First-principles data

1. trigonal NiPt (space group P3m1), FM ordering: DFT (PBE) V/N 14 A^3/atom
2. trigonal TiSiC2 (space group P3m1), (0001) plane strained biaxially by -0.75%: r2SCAN+rVV10 V/N 12 A^3/atom
3. BiAsO4 (space group I41/a): PET-MAD-S 1.6+D3(BJ) (machine-learned potential) V/N 12 A^3/atom; vs measured: volume = 12.58 Å³/atom (diffraction)
4. hexagonal Zr4InAlN2 (space group P-6m2), (0001) plane strained biaxially by -2%: DFT (PBEsol) V/N 16 A^3/atom
5. rutile titania (space group P42/mnm), (001) plane strained biaxially by -1%: PET-OMat-S (machine-learned potential) V/N 11 A^3/atom; vs measured: unstrained TiO2 (P42/mnm): volume = 10.39 Å³/atom (diffraction)
6. rhombohedral SnGe (space group R3m), (0001) plane strained biaxially by +1.6%: MACE-MPA-0 (machine-learned potential) V/N 30 A^3/atom
7. NiAs-type MgTe (space group P63/mmc): DFT (PBEsol) V/N 26 A^3/atom; vs measured: MgTe (P63mc): volume = 33.00 Å³/atom (diffraction)
8. monoclinic TaNbO4 (space group P21/c), uniaxial [100] strain of -1.5%: r2SCAN meta-GGA V/N 12 A^3/atom
9. monoclinic BaPb7Zn4S12 (space group Pm): DFT (PBEsol) V/N 24 A^3/atom
10. cubic ZrRu3C (space group Pm-3m), 6 GPa: PBE+rVV10L V/N 13 A^3/atom
11. trigonal Ti2TaCu3 (space group P3m1): EAM (force field) V/N 15 A^3/atom
12. NbWSi4 (space group P21/m), +2.4% biaxial strain in the (001) plane: MACE-MPA-0 (machine-learned potential) V/N 14 A^3/atom
13. cubic CsPbBr3 (space group Pm-3m), -1% uniaxial strain along [110]: DFT (PBEsol) V/N 41 A^3/atom; vs measured: unstrained CsPbBr3 (Pm-3m): volume = 40.45 Å³/atom (diffraction)
14. orthorhombic Ga4PAs3 (space group Amm2): PET-MAD-S 1.6 (machine-learned potential) V/N 22 A^3/atom
15. 1T-molybdenum ditelluride: rev-vdW-DF2 V/N 26 A^3/atom; vs measured: MoTe2 (P63/mmc): volume = 24.96 Å³/atom (diffraction)
16. tetragonal Ba2SnTiO6 (space group P4/mmm), 8 GPa: PET-OMat-S (machine-learned potential) V/N 13 A^3/atom
17. cubic Li6NBr3 (space group Fm-3m), 4 GPa: rSCAN V/N 16 A^3/atom; vs measured: Li6NBr3 (Fm-3m) at ambient pressure: volume = 17.59 Å³/atom (diffraction)
18. tetragonal Pb2SeTe (space group P4/mmm): PET-MAD-S 1.6 (machine-learned potential) V/N 33 A^3/atom
19. monoclinic titanium trisulfide (TiS3) (space group P21/m), (001) plane strained biaxially by +1.5%: PET-MAD-S 1.6+D3(BJ) (machine-learned potential) V/N 19 A^3/atom; vs measured: unstrained TiS3 (P21/m): volume = 18.12 Å³/atom (293 K, diffraction)
20. Cd2PbSe3 (space group I-4m2): DFT (PBE) V/N 33 A^3/atom
21. WCr3O8 (space group Cmmm): MACE-MPA-0 (machine-learned potential) V/N 11 A^3/atom
22. monoclinic indium niobate (InNbO4) (space group C2/m): DFT (PBEsol) V/N 14 A^3/atom; vs measured: InNbO4 (P2/c): volume = 11.96 Å³/atom (diffraction)
23. tetragonal La2AsO2 (space group I4/mmm): MACE-MPA-0 (machine-learned potential) V/N 21 A^3/atom
24. Al3O4 (space group Imma), at 3 GPa: MACE-MPA-0 (machine-learned potential) (remark: doubtful: it relaxed to a cell whose proportions differ from the given one's by over 8%) V/N 9 A^3/atom